DFT results

[HSE06] tetragonal chromium tin oxide CrSn2O6 (P4_2/mnm): largest local magnetic moment (spin contribution) = 2.060 μ_B
[AM05] rhombohedral Ta2CrMn3 intermetallic (R-3m), 120° spin configuration: largest local magnetic moment (spin contribution) = 0.004 μ_B
[PBEsol+SOC] cubic barium cobalt uranium oxide Ba2CoUO6 (Fm-3m): largest local magnetic moment (spin contribution) = 2.458 μ_B, maximum absolute m_orb over all atomic sites = 0.262 μ_B
[r2SCAN+D3(BJ)+SOC] triclinic C8H28F6N2O4V2 (P-1), external pressure of 0.5 GPa: largest local magnetic moment (spin contribution) = 1.035 μ_B, maximum absolute m_orb over all atomic sites = 0.012 μ_B
[HSE12s] orthorhombic VTe (vanadium monotelluride) (Cmcm), under biaxial strain of -1% in the (001) plane: largest local magnetic moment (spin contribution) = 2.541 μ_B
[HSE06] orthorhombic PuIn2 intermetallic (Cmmm), under biaxial strain of +0.75% in the (100) plane (remark: not the ground state; doubtful: the result may have an error that comes from the set-up or the analysis): largest local magnetic moment (spin contribution) = 5.015 μ_B
[PBEsol] Sr2IrO4 (P4/mmm), -1% biaxial strain in the (100) plane: largest local magnetic moment (spin contribution) = 1.321 μ_B, E_strained − E_unstrained = 10.77 meV per atom, mean biaxial stress (tension positive) = -2.646 GPa [experiment: unstrained Sr2IrO4 (single-layer Ruddlesden-Popper, tetragonal, I41/acd): ordered moment = 0.29 μB (for Ir, neutron powder diffraction)]
[r2SCAN+rVV10] C8H5NiS5 (P21), at 6 GPa: largest local magnetic moment (spin contribution) = 0.450 μ_B